zircon-type LuVO4 (I41/amd) / DFT-LDA (remark: without LO-TO splitting) / highest zone-center phonon 929 cm-1 [experimental value: highest zone-centre phonon = 900 cm⁻¹ (single crystal, polarized micro-Raman spectroscopy)]
monoclinic copper(II) oxide / vdW-DF2 (remark: without LO-TO splitting) / highest zone-center phonon 490 cm-1 [experimental value: highest zone-centre phonon = 633.5 cm⁻¹ (monoclinic tenorite, powder, in situ Raman)]
double perovskite Ba2MgWO6 (Fm-3m) / RPBE (remark: without LO-TO splitting) / highest zone-center phonon 760 cm-1 [experimental value: highest zone-centre phonon = 812 cm⁻¹ (powder, Raman)]
chalcopyrite CuGaS2 (I-42d) / B3LYP (remark: without LO-TO splitting) / highest zone-center phonon 344 cm-1 [experimental value: highest zone-centre phonon = 372 cm⁻¹ (chalcopyrite, Raman spectroscopy)]
chalcopyrite zinc tin phosphide / LAK (remark: without LO-TO splitting) / highest zone-center phonon 354 cm-1
cubic CABB (Cs₂AgBiBr₆) (Fm3̄m, no. 225) / rVV10 (remark: without LO-TO splitting) / highest zone-center phonon 175 cm-1 [experimental value: highest zone-centre phonon = 177.3 cm⁻¹ (single crystal, multi-wavelength Raman spectroscopy)]
frankdicksonite (barium fluoride) / RPBE (remark: without LO-TO splitting) / highest zone-center phonon 215 cm-1 [experimental value: highest zone-centre phonon = 240.9 cm⁻¹ (fluorite, single crystal, 300 K, Raman spectroscopy)]
monoclinic lanthanum vanadate (LaVO₄) (P2₁/c, no. 14) / PBEsol, harmonic, on the crystal relaxed again in that (remark: without LO-TO splitting) / highest zone-center phonon 885 cm-1 [experimental value: highest zone-centre phonon = 881 cm⁻¹ (monazite, infrared)]
CdCl2 (R-3m) / HSE06+D3 (remark: without LO-TO splitting) / highest zone-center phonon 236 cm-1
CsCl-type TlI (Pm-3m) / vdW-DF3-opt2 (remark: without LO-TO splitting) / highest zone-center phonon 35 cm-1 [experimental value: zone-centre TO phonon = 52 cm⁻¹ (CsCl type)]
1T-platinum(IV) sulfide / r²SCANh (remark: without LO-TO splitting) / highest zone-center phonon 347 cm-1 [experimental value: PtS2 (P-3m1): highest zone-centre phonon = 343 cm⁻¹ (film, Raman)]
zircon-type ScPO4 (I41/amd) / SCAN (remark: without LO-TO splitting) / highest zone-center phonon 1085 cm-1
spinel zinc thiochromite (Fd3̄m, no. 227) / HSE06 hybrid DFT (remark: without LO-TO splitting) / highest zone-center phonon 388 cm-1
B1 cadmium(II) oxide / PET-OMat, harmonic, on a structure that the potential relaxed and DFT didn't (remark: without LO-TO splitting) / highest zone-center phonon 231 cm-1 [experimental value: highest zone-centre phonon = 262 cm⁻¹ (rocksalt, infrared measurements)]
brucite Mg(OH)2 (P-3m1) / optB88-vdW (remark: without LO-TO splitting) / highest zone-center phonon 3677 cm-1 [experimental value: highest zone-centre phonon = 3650 cm⁻¹ (layered 1T brucite type, Raman spectroscopy)]
zincblende gallium antimonide (F4̄3m, no. 216) / HSE06+D3 (remark: without LO-TO splitting) / highest zone-center phonon 238 cm-1 [experimental value: highest zone-centre phonon = 225.6 cm⁻¹ (zinc blende, Raman scattering)]
roquesite (copper indium sulfide) / optB88-vdW (remark: without LO-TO splitting) / highest zone-center phonon 304 cm-1 [experimental value: highest zone-centre phonon = 328 cm⁻¹ (infrared spectroscopy)]
zincblende gallium(III) arsenide (F4̄3m, no. 216) / r2SCAN meta-GGA (remark: without LO-TO splitting) / highest zone-center phonon 265 cm-1 [experimental value: highest zone-centre phonon = 267.5 cm⁻¹ (zone-centre TO phonon)]
perovskite potassium copper trifluoride (I4/mcm, no. 140) / rVV10 (remark: without LO-TO splitting) / highest zone-center phonon 464 cm-1
NaCl-type lithium bromide / r²SCANh (remark: without LO-TO splitting) / highest zone-center phonon 156 cm-1 [experimental value: LiBr (Fm-3m): highest zone-centre phonon = 171 cm⁻¹ (film, 295 K, far-infrared transmission minimum)]
γ-cuprous bromide / r²SCAN0 (remark: without LO-TO splitting) / highest zone-center phonon 133 cm-1 [experimental value: highest zone-centre phonon = 138 cm⁻¹ (single crystal, 80 K, Raman)]
γ-copper iodide / HSEsol (remark: without LO-TO splitting) / highest zone-center phonon 137 cm-1 [experimental value: highest zone-centre phonon = 133 cm⁻¹ (single crystal, 80 K, Raman)]
zircon-type ytterbium orthophosphate / revPBE+D3 (remark: without LO-TO splitting) / highest zone-center phonon 1019 cm-1 [experimental value: highest zone-centre phonon = 1065 cm⁻¹ (295 K, micro-Raman)]
Na2Ti3O7 (P21/m) / revPBE (remark: without LO-TO splitting) / highest zone-center phonon 856 cm-1